Computed values

Ge₅O₆ [P2₁/c, no. 14] by DFT (PBEsol) (remark: doubtful: it includes the strain energy of another functional's geometry) -> ΔE_f -1.38 eV/atom
alpha-Bi, uniaxial strain ε = -3% along [1-100] by PW91 -> volume 37.0 A^3/atom; vs experiment: unstrained Bi (R-3m): volume = 35.39 Å³/atom (diffraction)
CuPt-ordered Ga₀.₅Al₀.₅As by DFT (PBE) -> unit cell dimension a 4.068 angstrom, lattice parameter c 19.92 angstrom, mass density 4.303 g/cm3, ⟨d_NN⟩ 2.487 angstrom, smallest first-neighbour distance of gallium 2.496 angstrom, maximum distance from Ga to its first-shell neighbors 2.500 angstrom
ordered MoS₀.₅Se₁.₅, nanosheet, both in-plane lattice constants changed by +0.75% by r2SCAN meta-GGA -> electron effective mass m* 0.47 mₑ
PbTiN₂ [P3m1, no. 156] by HSE06 hybrid DFT -> calculated direct band gap 1.085 eV
NiAs-type ScTe, +3% (0001) biaxial strain by DFT (PBEsol) -> DOS within ~0.2 eV of E_F 0.762 states/eV per atom, strain-induced change in total energy 7.676 meV/atom, avg. in-plane stress (+ = tension) 1.624 GPa
CLYC (Cs₂LiYCl₆) by HSE06@PBE -> calculated direct band gap 6.558 eV; vs experiment: band gap = 7.5 eV (estimate from optical spectroscopy)
AgCu₂Sn [R3m, no. 160], under an applied pressure of 4 GPa by DFT (PBEsol) -> DOS within ~0.2 eV of E_F 0.213 states/eV per atom
ordered Si₀.₅Ge₀.₂₅Sn₀.₂₅ [P3m1, no. 156], uniaxial strain ε = -1.6% along [11-20] by PET-MAD-S 1.6 (machine-learned potential) -> volume 24.1 A^3/atom
TiOS [F-43m] by r2SCAN meta-GGA (remark: doubtful: it includes the strain energy of another functional's geometry) -> ΔE_f -1.56 eV/atom
AlP [P6₃/mmc, no. 194] by DFT (PBE) -> volume 19.9 A^3/atom
AgAsF₄ [Cmmm, no. 65] by DFT (PBE) (remark: doubtful: it includes the strain energy of another functional's geometry) -> ΔE_f -1.61 eV/atom
ordered Hf₀.₂₅Zr₀.₇₅Se₂ [P-43m, no. 215], under an applied pressure of 2 GPa by HSE06@PBE -> calculated direct band gap 1.502 eV
GaSe, nanosheet by DFT (PBEsol) -> EA 3.75 eV
VO₂(R), spin-paired calculation by DFT (PBE) -> unit cell dimension a 4.618 angstrom, lattice parameter c 2.782 angstrom, mass density 4.644 g/cm3, ⟨d_NN⟩ 1.915 angstrom; vs experiment: VO2 (R, P42/mnm): a = 4.55, c = 2.86 Å; VO2 (tetragonal, P42/mnm): density = 4.65 g/cm³ (theoretical density)
Zr₂Ta₃C₅ [C2/m, no. 12], +1.5% (001) biaxial strain by MACE-MPA-0 (machine-learned potential) -> strain-induced change in total energy 11.42 meV/atom, avg. in-plane stress (+ = tension) 10.06 GPa
MgGe₃Zn₂O₆ [P3m1, no. 156], at the lattice parameters of MgSn₃Zn₂O₆ by rVV10 -> ⟨d_NN⟩ 2.052 angstrom, average nearest-neighbor distance at the 3-coordinate Ge site 2.131 angstrom
InGaSe₃ [P6₃/mmc, no. 194] by WC (remark: doubtful: it includes the strain energy of another functional's geometry) -> ΔE_f -0.36 eV/atom
In₂Hf₂O₇ [C2/m, no. 12] by PW91 (remark: doubtful: it includes the strain energy of another functional's geometry) -> ΔE_f -2.50 eV/atom
MnFeNi₆ [P4/mmm, no. 123], -0.8% (001) biaxial strain by DFT (PBE) -> DOS within ~0.2 eV of E_F 0.718 states/eV per atom, near-E_F spin polarization -42.87 %, largest atomic spin magnetic moment 3.330 μ_B, strain-induced change in total energy 1.202 meV/atom, avg. in-plane stress (+ = tension) -2.172 GPa
W₂B [Pbcn, no. 60] by DFT (PBE) -> DOS within ~0.4 eV of E_F 0.418 states/eV per atom
η-Fe₅Si₃, +1% (0001) biaxial strain by CHGNet 0.3.0 (machine-learned potential) -> volume 11.2 A^3/atom; vs experiment: unstrained Fe5Si3 (P63/mcm): volume = 11.58 Å³/atom (diffraction)
CuAu-type CuInSe₂, uniaxial strain ε = +1% along [001] by HSE06 hybrid DFT -> calculated direct band gap 0.585 eV; vs experiment: unstrained CuInSe2 (I-42d): band gap = 1.0 eV
Y₂CdZrO₆ [P2₁/c, no. 14], uniaxial strain ε = -3% along [100] by DFT (PBE) -> maximum distance from Cd to its first-shell neighbors 2.217 angstrom, average transverse strain 0.729 %